First-principles data

Meep, on r2SCAN with the gap of HSE06 run on P2Te2O9 (Cc) finished: zone efficiency of a planar lens at 365 nm = 54.1 %
r2SCAN+rVV10 run on Y2TeI2 (R-3m) finished: calculated density = 5.46 g/cc, energy above the convex hull of competing phases = 12 meV per atom, cohesive energy per atom = 4.34 eV atom⁻¹, D(EF) = 0.45 per eV per atom
r2SCAN+rVV10 run on chalcopyrite ZnGeSb2 finished: aa component of the lattice thermal conductivity tensor at 300 K (BTE with r2SCAN force constants) = 16.96 W/m·K, κL along b at 300 K (r2SCAN, phonon BTE) = 16.96 W/m·K, lattice thermal conductivity along [001] at 300 K obtained by solving the BTE with r2SCAN force constants = 16.27 W/m·K, r2SCAN BTE mean free path Λ50 at 50% thermal conductivity accumulation at 300 K = 234.4 nm, direction-averaged phonon thermal conductivity of the isotopically pure crystal at 300 K from the Boltzmann transport equation with r2SCAN = 17.15 W/m·K, 4ph share of heat-carrying phonon scattering at T = 300 K in vdW-corrected r2SCAN = 14.3 %
r2SCAN run on Hf3NbN4 (R-3m) finished: formation energy = -1.73 eV atom⁻¹
r2SCAN run on Hf3InO (Cmcm), (131) facet finished: γ_surf = 1.70 J m-2
optB86b-vdW run on W2Si (I4/mcm) finished: cell volume per atom = 14.5 Å³/atom
r2SCAN with independent particles and HSE06's gap, at long wavelengths run on Ga2Al4O9 (P-3c1) finished: static birefringence Δn (IPA) = 0.018, long-wavelength refractive index (IPA) = 1.78
r2SCAN+U run on monoclinic tungsten(VI) oxide (P2_1/c) finished: bulk modulus = 41 GPa [experiment: bulk modulus 27 GPa]
r2SCAN run on silver thioarsenate (Pmn2_1) finished: bulk modulus = 47 GPa
r2SCAN, from the optical spectrum run on Tb2GeSi (Amm2) finished: ħω_p (Drude) = 3.77 eV
HSE06 run on m-hafnia finished: computed VBM–CBM gap = 5.69 eV [experiment: band gap 5.9 eV]
r2SCAN run on Bi3AsTe6 (R3m) finished: electronic contribution to the dielectric constant from r2SCAN = 24.26
r2SCAN+rVV10 run on ScTiAs (P4/nmm) finished: calculated density = 5.25 g/cc, energy above the convex hull of competing phases = -62 meV per atom, cohesive energy per atom = 5.21 eV atom⁻¹, D(EF) = 0.78 per eV per atom
r2SCAN run on Na4Tl (I4/m) finished: cell volume per atom = 30.4 Å³/atom
PBE0 run on geikielite (MgTiO3) (R-3) (remark: without LO-TO splitting) finished: highest phonon wavenumber at q = 0 (without LO–TO splitting) = 728 1/cm [experiment: highest zone-centre phonon 714 cm⁻¹ (powder, 293 K, Raman spectroscopy)]
r2SCAN run on indium disilicate (P2_1/c) finished: clamped-ion dielectric permittivity ε(∞) = 3.25, min ω_opt(Γ) = 72 1/cm, wavenumber of the highest vibrational mode at the Brillouin zone center with TO–LO splitting = 1226 1/cm
r2SCANh run on Y6IrO12 (R-3) finished: largest atomic magnetic moment = 1.27 μ_B, saturation magnetization = 0.00 T, energy of the lowest non-ferromagnetic order relative to the ferromagnetic state = -2 meV per magnetic atom
r2SCAN run on yttrium monoxide (R-3m) finished: formation energy = -3.14 eV atom⁻¹
Boltzmann equation in r2SCAN run on Mg2Cd3Se5 (I-4m2) finished: relative coherence contribution to the lattice thermal conductivity at 300 K (BTE, r2SCAN) = 1.81 %, ratio of maximum to minimum directional lattice thermal conductivity at 300 K from the Boltzmann transport equation with the r2SCAN functional = 1.41, minimum principal component of κph(300 K) from the BTE at the r²SCAN level = 4.31 W/m·K, average relative linewidth ⟨Γ/ω⟩ at 300 K from the r2SCAN phonon Boltzmann equation = 1.40 %, average lattice thermal conductivity at 300 K (r2SCAN) = 5.47 W/m·K
r2SCAN run on MnMoN2 (Pbcm) finished: r2SCAN BTE mean free path Λ50 at 50% thermal conductivity accumulation at 300 K = 19.8 nm, four-phonon scattering fraction for heat-carrying modes at 300 K from the Boltzmann transport equation with r2SCAN = 14.7 %, relative increase in r²SCAN κ_lat at T = 300 K on removing phonon-isotope scattering = 7.5 %
r2SCAN run on SrAs2O6 (P-31m) finished: electron effective mass for density of states calculations = 0.48 m0, m*_DOS,h = 17.34 m0, smallest splitting between the lowest and next conduction bands near the conduction band minimum = 1.68 eV, effective electron mass mn* in the direction of lowest mass = 0.43 m0, largest principal value of the conduction-band effective mass tensor = 0.63 m0, energy separation between the CBM and the opposite-spin conduction band edge = 0.00 eV
r2SCAN run on Sc3PdCu8 (P3m1) finished: electrical resistivity due to phonon scattering at 300 K in the direction of highest conductivity (r²SCAN plus any spin-orbit coupling correction) = 35.25 μΩ-cm
phonons alone in r2SCAN, at 300 K run on Sr2Ag (C2/m) finished: conduction-electron mean free path at 300 K calculated with r2SCAN plus any correction for spin-orbit interaction = 10.1 nm, phonon-limited electrical resistivity at 300 K = 25.58 μΩ-cm
r2SCAN run on titanium diphosphide (Pnma) finished: formation energy = -0.88 eV atom⁻¹
HSE06 run on AgCuHgGeTe4 (I-4) finished: computed minimum direct band gap = 0.23 eV
r2SCAN run on Ca2Pt7HgP3 (I-4m2) finished: cell volume per atom = 17.2 Å³/atom
r2SCAN run on FeSiB (C2/m) finished: cell volume per atom = 10.0 Å³/atom
r2SCAN with independent particles and HSE06's gap, at long wavelengths run on CuGaGeTe4 (I-4) finished: static birefringence Δn (IPA) = 0.047, long-wavelength refractive index (IPA) = 3.43
r2SCAN run on Ni5GeAs (P4/mmm) finished: calculated density = 8.78 g/cc, energy above the convex hull of competing phases = 11 meV per atom, cohesive energy per atom = 4.52 eV atom⁻¹, D(EF) = 0.60 per eV per atom
r2SCAN+rVV10 run on GaS (R-3m) finished: cell volume per atom = 21.6 Å³/atom [experiment: GaS (P63/mmc): volume 21.57 Å³/atom (diffraction)]
HSE06 with spin-orbit coupling where it matters, at 300 K run on Ga2AlTe3 (C2/m) finished: HSE06 hole DOS mass = 1.56 m0
r2SCAN run on Ba5AlI4 (I4/m), (110) surface finished: γ_surf = 0.21 J m-2